Computed values

tetragonal TiPt$_{4}$Al$_{3}$ (P4/mmm, no. 123) / r²SCAN / formation energy per atom: -1.01 eV atom⁻¹
TaPt6Pb (Amm2), -1% biaxial strain in the (100) plane / PET-MAD-S 1.6 (machine-learned potential) / energy relative to the unstrained structure: 2.583 meV atom⁻¹ / average in-plane normal stress (+ tensile, − compressive): -2.530 GPa
trigonal MgZnSe$_{2}$ (P3m1, no. 156), under uniaxial strain of +3% in the [0001] direction / r²SCAN / hole effective mass (harmonic mean over directions): 0.444 mₑ / energy relative to the unstrained structure: 5.564 meV atom⁻¹ / tension-positive uniaxial stress: 2.530 GPa
tetragonal Hf$_{3}$MnPd$_{12}$ (P4/mmm, no. 123), strained +1.5% in shear between [001] and [110] / PBEsol+DMFT / maximum long-time d-shell magnetic moment in the paramagnetic phase: 4.169 μB / largest instantaneous d-shell magnetic moment: 4.237 μB
tetragonal Ca$_{2}$MgAg$_{4}$Ga$_{3}$ (P$\bar{4}$m2, no. 115) / HSE / density of states N(E) averaged over approximately E$_{F}$ ± 0.2 eV: 0.377 states/eV per atom
cubic Ag$_{7}$In (Fm$\bar{3}$m, no. 225) / SCAN+rVV10 (remark: doubtful: the k-mesh, or the interpolation on it, may be too coarse) / density of states N(E) averaged over approximately E$_{F}$ ± 0.2 eV: 0.191 states/eV per atom
orthorhombic In$_{3}$GaAs$_{2}$Sb$_{2}$ (Pmm2, no. 25) / PET-OMat-S (machine-learned potential) / arithmetic mean of the Voigt and Reuss shear moduli: 22.07 GPa / VRH-averaged elastic modulus E: 56.67 GPa / Poisson's ratio (Hill): 0.284 / empirical-model Hv: 3.333 GPa / speed of sound (longitudinal, polycrystalline): 3.702 km/s / polycrystalline shear wave velocity: 2.035 km/s
tetragonal SrMg$_{4}$Ag$_{5}$ (P4/mmm, no. 123) / r²SCAN / formation energy per atom: -0.17 eV atom⁻¹
W2Ru5 (R-3m) / r2SCAN+SOC / density of states N(E) averaged over approximately E$_{F}$ ± 0.2 eV: 1.097 states/eV per atom
trigonal NaCaSbCl$_{6}$ (P312, no. 149) / r²SCAN / elastic modulus C$_{13}$: 13.99 GPa / elastic modulus C$_{33}$: 24.14 GPa / elastic modulus C$_{44}$: 9.16 GPa / Poisson's ratio (Hill): 0.314 / speed of sound (longitudinal, polycrystalline): 3.548 km/s / polycrystalline shear wave velocity: 1.848 km/s
tetrabasic lead sulfate (Pb$_{5}$SO$_{8}$), ε$_{biax}$ = +1% in the (001) plane / HSE / theoretical minimum direct band gap: 3.376 eV
orthorhombic HfSi$_{3}$C$_{4}$ (Amm2, no. 38), ordered, space group Imm2, 42% unlike pairs / r²SCAN / volume: 11.7 Å³ per atom
tetragonal Mn$_{2}$IrCo$_{2}$PdGa$_{2}$ (P$\bar{4}$m2, no. 115), ε$_{biax}$ = -1.2% in the (001) plane / PBEsol+DMFT / maximum long-time d-shell magnetic moment in the paramagnetic phase: 3.658 μB / largest instantaneous d-shell magnetic moment: 3.802 μB
monoclinic V$_{5}$Au$_{7}$ (C2/m, no. 12) / r²SCAN / density of states N(E) averaged over approximately E$_{F}$ ± 0.4 eV: 0.774 states/eV per atom / spin polarization P close to the Fermi level: 43.38 % / maximum atom-resolved spin moment: 2.149 μB
cubic aluminium arsenide (AlAs) (Pa$\bar{3}$, no. 205), fixed GaAs cell / r²SCAN / bulk elastic modulus: 75 GPa [experiment: unstrained AlAs (F-43m): bulk modulus = 74 GPa (X-ray diffraction in a diamond anvil cell)]
monoclinic La$_{4}$PTe$_{2}$Se (P2/m, no. 10) / r²SCAN / formation energy per atom: -2.00 eV atom⁻¹
monoclinic AgCuCd$_{4}$ (C2/m, no. 12) / PET-OMat-S (machine-learned potential) (remark: without LO-TO splitting) / ω$_{max}$(Γ): 155 cm-1
CaZn2S3 (C2/m) / HSE12 (remark: doubtful) / effective mass of electrons: 0.46 mₑ
tetragonal Pb$_{2}$Hg$_{2}$SeTe$_{3}$ (P$\bar{4}$m2, no. 115) / r²SCAN (remark: doubtful: two programs disagree under PBEsol) / effective mass of electrons: 0.36 mₑ
Rh7Au (Fm-3m) / PET-OMat-S (machine-learned potential) / bulk elastic modulus: 216 GPa
rhombohedral AgCuCl$_{6}$ (R$\bar{3}$, no. 148), P = 3 GPa / PBEsol+U / density of states N(E) averaged over approximately E$_{F}$ ± 0.2 eV: 0.967 states/eV per atom
monoclinic SrMgO$_{4}$ (C2, no. 5) / GGA-PBEsol / strong-absorption onset (α = 10 μm⁻¹): 3.505 eV / reflectance R at λ = 589 nm: 10.90 % / RI at 589 nm: 1.986 / Im(ñ) at 589 nm: 0.000 / RI at 193 nm: 2.201 / Im(ñ) at 193 nm: 0.175
Ta2CuCS2 (P3m1) / GGA-PBEsol / bulk elastic modulus: 179 GPa
trigonal In$_{2}$B$_{2}$N$_{3}$As (P3m1, no. 156) / LDA (remark: doubtful) / density of states N(E) averaged over approximately E$_{F}$ ± 0.2 eV: 0.425 states/eV per atom
monoclinic Sc$_{3}$InGa$_{2}$Al$_{4}$Sb$_{10}$ (C2, no. 5) / HSE / volume: 31.7 Å³ per atom
trigonal UCu$_{2}$P$_{2}$ (P$\bar{3}$m1, no. 164), ε$_{biax}$ = +2.25% in the (10$\bar{1}$0) plane / GGA-PBEsol / volume: 16.6 Å³ per atom
rhombohedral Sn$_{7}$S$_{6}$Se (R$\bar{3}$, no. 148), (11$\bar{2}$0) biaxial strain, ε$_{∥}$ = +2.25%, ε$_{⊥}$ = 0 / r²SCAN / energy relative to the unstrained structure: 7.686 meV atom⁻¹ / average in-plane normal stress (+ tensile, − compressive): 1.826 GPa
HfNi4Li (F-43m) / HSE / density of states N(E) averaged over approximately E$_{F}$ ± 0.2 eV: 0.433 states/eV per atom / arithmetic mean of the Voigt and Reuss shear moduli: 76.77 GPa / VRH-averaged elastic modulus E: 198.8 GPa / elastic modulus C$_{11}$: 242.9 GPa / elastic modulus C$_{12}$: 120.3 GPa / elastic modulus C$_{44}$: 89.24 GPa
rhombohedral Nb$_{7}$Ni (R$\bar{3}$m, no. 166) / TASK / density of states N(E) averaged over approximately E$_{F}$ ± 0.4 eV: 0.882 states/eV per atom
Y2AgCd (P4/mmm), +1.2% biaxial strain in the (001) plane / r²SCAN / volume: 25.2 Å³ per atom
hexagonal Ti$_{4}$Al$_{3}$ (P6/mmm, no. 191) / OFR2 (remark: doubtful: it includes the strain energy of another functional's geometry) / formation energy per atom: -0.38 eV atom⁻¹
cubic cesium silicofluoride (Cs$_{2}$SiF$_{6}$) (Fm$\bar{3}$m, no. 225) / PET-MAD-S 1.6+D3(BJ) (machine-learned potential) / volume: 19.1 Å³ per atom [experiment: volume = 19.52 Å³/atom (diffraction)]